1. LiNiH3 (Pm-3m), (111) surface, ending in Ni over LiH3: r²SCAN work function 4.4 eV
2. Hf2Ta2C3(001) surface (C2/m, no. 12), Ta termination above C: r²SCAN work function 3.9 eV
3. La3Cu4P4O2 (I4/mmm), (001) surface, ending in P over La: r²SCAN work function 4.2 eV
4. SrPtSb(10-11) surface (P-6m2, no. 187), Pt termination above Sr: r²SCAN+rVV10 work function 3.9 eV
5. Sc2CoAl8(001) surface (P4/mmm, no. 123), ScAl termination above 2 Al and ScAl: r²SCAN work function 3.8 eV
6. CaCu5-type YbNi5(0001) surface, 3 Ni termination above YbNi2: r²SCAN work function 4.7 eV
7. Nb3Cr3N(100) surface (Fd-3m, no. 227), 2 Cr termination above Nb: r²SCAN work function 4.2 eV
8. Sr11In3Ga4(110) surface (Fm-3m, no. 225), 2 In termination above 2 Sr and 4 Sr: r²SCAN work function 2.8 eV
9. Tb4FeGa12(111) surface (Im-3m, no. 229), 3 Ga termination above Tb4Ga6: r²SCAN work function 4.1 eV
10. Fe2CuGe2 (Pmma), (010) surface, ending in Fe2Ge over CuGe: r²SCAN work function 4.5 eV
11. kagome FeSn(0001) surface (P6/mmm, no. 191), 2 Sn termination above Fe3Sn: r²SCAN work function 4.5 eV [measured: FeSn (hexagonal kagome (alternating Fe3Sn and Sn2 layers), P6/mmm): work function = 4.1 eV (film, (0001) face, secondary electron cut-off photoemission)]
12. SrRhPt(001) surface (Imma, no. 74), a half-occupied layer of Rh termination above Sr: r²SCAN work function 3.3 eV
13. TiRh4Zn2Al(001) surface (P4/mmm, no. 123), ZnAl termination above 2 Rh: r²SCAN work function 3.1 eV
14. ordered CoGa0.75Al0.25(001) surface (P4/mmm, no. 123), a half-occupied layer of Ga termination above Co, Ga, Co and Al: r²SCAN work function 4.4 eV
15. CrB-type YGe(010) surface, Y termination above Ge: r²SCAN work function 2.5 eV
16. MnCo3Ga2 (Cmmm), (110) surface, ending in half a plane of Co over Ga, Co and Mn: r²SCAN work function 4.2 eV
17. CsCl-type LaMg(111) surface, a half-occupied layer of Mg termination above La: r²SCAN work function 2.8 eV
18. cubic antiperovskite Ca3AuN(100) surface, CaAu termination above Ca2N: r²SCAN work function 2.9 eV
19. Zr2PdH2 (I4/mmm), (001) surface, ending in Zr over 2 H: r²SCAN work function 4.4 eV
20. AgCoTe4(20-1) surface (C2/m, no. 12), Te termination above Co: r²SCAN+rVV10 work function 5.1 eV
21. Fe7Co(013) surface (Immm, no. 71), Fe termination above Fe, Fe, Fe and Co: r²SCAN work function 3.8 eV
22. Cr2N(11-21) surface (P-31m, no. 162), a half-occupied layer of N termination above 3 Cr: r²SCAN work function 4.5 eV [measured: Cr2N (P-31m): work function = 3.45 eV (film, 298 K, ion-plasma coating on steel, glow-discharge cleaned, contact potential difference)]
23. Y2Mo2C3(100) surface (C2/m, no. 12), Y termination above Mo: r²SCAN work function 3.9 eV
24. Al2CS (I-42d), (101) surface, ending in half a plane of S over Al: r²SCAN work function 5.1 eV